First-principles data

HSE06 predicts that Mg2CdSeS2 in Cmc21 has a calculated least direct gap of 3.44 eV.
r2SCAN+rVV10, without spin-orbit coupling, over all directions gives wurtz-stannite Ag2CdGeS4 a mean electron effective mass of 0.18 electron masses.
r2SCAN predicts that clausthalite (lead(II) selenide) has a formation energy of -0.68 eV per atom. Experiment gives it a formation enthalpy of -102.9 kJ/mol (298 K).
r2SCAN predicts that the neutral N vacancy in Hf6IrN4 in Cmcm has a change of the net moment by a vacancy of 0.00 μB.
r2SCAN+rVV10 predicts that the (102) Dy2AsSe surface in Pmmn has a work function of 2.89 eV.
r2SCAN+rVV10 predicts that KCu3Te2 in C2/m has a formation energy of -0.39 eV per atom.
r2SCAN+rVV10 predicts that β-thallium tellurite has a volume of 19.7 Å³ per atom. Experiment gives Tl2TeO3 (Pban) a volume of 20.07 Å³/atom (diffraction).
r2SCAN+U+rVV10 gives Cu8V7WO32 in P1 (remark: the magnetic order is undecided) a net magnetic moment of 0.02 μB per atom.
r2SCAN+rVV10 predicts that Cu4TiSe4 in I-42m has a bulk modulus of 74 GPa.
LDA gives chalcopyrite MgSnAs2 a net magnetic moment of 0.00 μB per atom.
HSE06 predicts that B2 cesium fluoride has a calculated band gap of 7.99 eV. Experimentally, CsF (rock salt, Fm-3m) has a band gap of 9.8 eV (mostly low-temperature values).
r2SCAN predicts that Sr2NiRh2 in Cmce has a shear modulus of 29 GPa and a Young's modulus of 75 GPa.
r2SCAN predicts that the (110) surface of BaGe6 in Cmcm has a work function of 3.87 eV.
r2SCAN+rVV10 gives TlLaTe2 in R-3m a density of 6.63 g/cm³, an energy above competing phases of -5 meV/atom and a cohesive energy of 4.20 eV/atom.
r2SCAN+rVV10 gives RbV5Se8 in C2/m a density of 5.47 g/cm³, an energy above competing phases of -3 meV/atom, a cohesive energy of 4.44 eV/atom and a states at Fermi level of 0.21 per eV per atom.
r2SCAN predicts that Ag2ZnSiTe4 in I-4 has a bulk modulus of 47 GPa.